Calculations on CuGaAsCl (space group I212121) (at 8 GPa) with PBE+D3(BJ) yield an electron effective mass of 0.14 electron masses. Calculations on rhombohedral BTO (space group R3m, rhombohedral) (+3% biaxial strain in the (0001) plane, other dimensions held) with GLLB-SC yield an electron effective mass of 2.27 electron masses. As measured, BaTiO3 (P4mm) has an electron mass of 6.5 m_e (n-type). With PBEsol, we obtain for TiNb3CN3 (space group P4/mmm, tetragonal) (remark: doubtful: the k-mesh, or the interpolation on it, may be too coarse) a density of states within about 0.2 eV of the Fermi level of 0.490 states/eV per atom. With CHGNet 0.3.0 (machine-learned potential), we obtain for BiRuO3 (space group R3c) (remark: doubtful: it relaxed to a cell whose proportions differ from the given one's by over 8%) a bulk modulus of 127 GPa. Calculations on ordered Sc0.8Al0.1In0.1N (space group R-3m, rhombohedral) with r2SCAN+rVV10 yield a calculated smallest direct gap of 1.577 eV. Calculations on ordered InP0.75As0.25 (space group Cm, monoclinic) (+1% biaxial strain in the (010) plane) with PBEsol yield an energy relative to the unstrained cell of 1.968 meV/atom and a mean in-plane stress, positive in tension of 1.217 GPa. With GFN1-xTB (tight binding), we obtain for a two-dimensional structure of ordered Mo0.5W0.5S2 (+3% biaxial strain in its plane) (remark: without LO-TO splitting) a highest zone-center phonon of 413 cm⁻¹. With PBEsol, we obtain for Au2Cu2InAg (space group I4mm) a volume of 16.9 Å³ per atom. Calculations on PbF2 (space group Fm-3m) with PET-OMat-S (machine-learned potential) yield a volume of 18.0 Å³ per atom. Experimentally, PbF2 (Fm-3m) has a volume of 18.02 Å³/atom (diffraction). Calculations on RbCd2AsTe (space group I-4m2, tetragonal) (on the lattice of RbCd2AsSe) with mBJ (remark: doubtful: the gap is so narrow that the bands may be crossed or inverted) yield a calculated smallest direct gap of 0.101 eV. Calculations on ordered Ba0.5Ca0.5RuO3 (space group I-42m, tetragonal) (on the lattice of SrCaRu2O6) with HSE06 yield a largest spin moment on one atom of 1.411 μB. With PBE, we obtain for zinc-blende GaAs (space group F-43m) a calculated band gap of 0.38 eV. Measurements on it find a band gap of 1.42 eV (300 K, bulk). With PBE, we obtain for ordered Hf0.5Ti0.5Si2 (space group Amm2, orthorhombic) (-1% biaxial strain in the (010) plane) a density of states within about 0.2 eV of the Fermi level of 0.242 states/eV per atom, an energy relative to the unstrained cell of 2.508 meV/atom and a mean in-plane stress, positive in tension of -2.479 GPa. Calculations on the hafnium tantalum niobium carbide HfTa2NbC4 (space group R3m, rhombohedral) with PET-MAD-S 1.6 (machine-learned potential) yield a formation energy of -0.84 eV per atom. Calculations on the V-Fe-Bi compound VFeBi (space group F-43m, cubic) with GW (G0W0 from PBE) yield a calculated smallest direct gap of 0.929 eV. With r2SCAN, we obtain for MgSr2TeO6 (space group P4/mmm, tetragonal) a lattice constant a of 3.955 Å, a lattice constant c of 8.276 Å, a density of 5.429 g/cm³, a mean distance to the nearest neighbour of 2.056 Å, a shortest distance from Mg to its first shell of neighbours of 1.977 Å and a longest distance from Mg to its first shell of neighbours of 1.977 Å. With MACE-MPA-0+D3(BJ) (machine-learned potential), we obtain for the indium gallium aluminum nitride In3GaAl2N6 (space group P3m1, trigonal) a shear modulus (Hill average) of 59.36 GPa, a Young's modulus (Hill average) of 156.3 GPa, an elastic constant C11 of 228.6 GPa, an elastic constant C12 of 99.56 GPa, an elastic constant C13 of 84.86 GPa and an elastic constant C33 of 284.3 GPa. Calculations on the Mg-Pd-Zn compound Mg2PdZn (space group P4/mmm, tetragonal) with PET-OMat-S (machine-learned potential) yield a lowest optical phonon at the zone centre (negative if imaginary) of 97.59 cm⁻¹. With PBEsol, we obtain for ordered ZnS0.75Se0.25 (space group P3m1, trigonal) (+0.5% biaxial strain in the (0001) plane) an energy relative to the unstrained cell of 0.354 meV/atom and a mean in-plane stress, positive in tension of 0.714 GPa. With PBE+U, we obtain for K2NiS2O6 (space group R-3m, rhombohedral) a magnetic moment of 0.00 μB per atom. With PBE, we obtain for Ag6S2HCl (space group C2, monoclinic) a volume of 20.2 Å³ per atom. With PBEsol, we obtain for the gallium aluminum nitride Ga5AlN6 (space group P3m1, trigonal) (-1% uniaxial strain along [11-20]) a volume of 11.2 Å³ per atom. With PBEsol, we obtain for Zn3SeTe2 (space group P-3m1, trigonal) (on the lattice of Sn3SeTe2) a density of states within about 0.2 eV of the Fermi level of 0.568 states/eV per atom. With PBE+D3(BJ), we obtain for Mo3ReS6Se2 (space group P3m1, trigonal) (+4.5% biaxial strain in the (0001) plane, other dimensions held) a mean distance to the nearest neighbour of 2.444 Å, a shortest distance from S to its first shell of neighbours of 2.383 Å and a longest distance from S to its first shell of neighbours of 2.438 Å.